Benchmark for wöhlerite (Na2Ca4ZrNbSi4O17F)

### Volume
| source | value | notes |
|---|---|---|
| r2SCAN meta-GGA | 12.78 Å³/atom | calculated |
| lab | 12.74 Å³/atom | diffraction |